Formula	Space group	Case	measured	Theory	Volume [Å³ per atom]
SrCaZnAs2	Cmc2_1, orthorhombic	(100) plane strained biaxially by +1.6%	-	DFT (r2SCAN)	25.7
Lu3HfPd4	Cm	-0.8% uniaxial strain along [001]	-	DFT (PBEsol)	19.6
Pd5Zn	C2/m, monoclinic	-	-	DFT (PBEsol)	14.3
ordered MgSe0.5Te0.5	P3m1, trigonal	under 6 GPa pressure	-	mBEEF	26.6
NbHfB2	Amm2, orthorhombic	-	-	hybrid DFT (HSE06)	12.1
Y2LuAlO6	R-3, rhombohedral	(10-10) plane strained biaxially by +2%	-	SevenNet-l3i5+D3(BJ) (machine-learned potential)	12.4
B3PAsSb	P3m1	at 4 GPa	-	hybrid DFT (HSE06)	13.9
CaInN	P4/nmm, tetragonal	-	-	DFT (PBEsol)	17.8
YPd3Ga4	P4/mmm, tetragonal	-	-	DFT (PBEsol)	17.8
ordered AlAs0.5Sb0.5	Pmn2_1, orthorhombic	under 6 GPa pressure	-	PET-OMAD-S (machine-learned potential)	23.7
Ga6N2P3As	P3m1, trigonal	(0001) plane strained biaxially by +3%	-	DFT (r2SCAN)	18.4
MgCdZnO3	Imm2, orthorhombic	-	-	PET-MAD-S 1.6 (machine-learned potential)	13.1
ordered Ga0.8Al0.2Sb	I-4m2, tetragonal	-	-	AM05	28.9
V3Rh2Pt	P4/mmm, tetragonal	-	-	r²SCAN+SOC	13.6
SrLa2	I4/mmm, tetragonal	-	-	DFT (PBEsol)	38.9
HfTiMnPt	P4mm, tetragonal	-	-	DFT (r2SCAN)	15.6
CdB2SiO6	R-3	-	-	hybrid DFT (HSE06)	9.1
Pd3Zn	Pm-3m, cubic	-	-	DFT (LDA)	13.8
BaSrCd2O2S2	P3m1, trigonal	-	-	DFT (PBEsol)	22.0
GaAlB2N4	Cm	-	-	DFT (PBEsol)	8.2
V6IrGa	Pm-3, cubic	-	-	rVV10	13.8
CsYSe2	R-3m, rhombohedral	-	-	PET-OMAD-S (machine-learned potential)	31.1
Mg4PdAl	I422, tetragonal	-	-	HSE12s+SOC	19.7
In2O3	Pbcn, orthorhombic	uniaxial [010] strain of +1.5%	unstrained In2O3 (R-3c): volume = 12.61 Å³/atom (diffraction)	r²SCAN+D4	12.3
SbNO	Cc, monoclinic	(001) plane strained biaxially by +1%	-	BEEF-vdW	21.0
ordered PbS0.25Te0.75	C2/m, monoclinic	uniaxial [010] strain of -1.5%	-	DFT (PBEsol)	31.1
ordered InAs0.25Sb0.75	Pmm2, orthorhombic	-	-	OFR2	32.8
MgCdZnTe3	R3m	-	-	r²SCAN-L	32.4
In3GaP3Sb	R3m, rhombohedral	-	-	DFT (r2SCAN)	26.5
Sn6STe5	P-3m1, trigonal	under 2 GPa pressure	-	DFT (r2SCAN)	29.7
Cu2BiAlOSe3	P1, triclinic	-	-	optB88-vdW+U	21.2
Zr2CO	R-3m, rhombohedral	uniaxial [0001] strain of -1%	-	HISS+SOC	12.4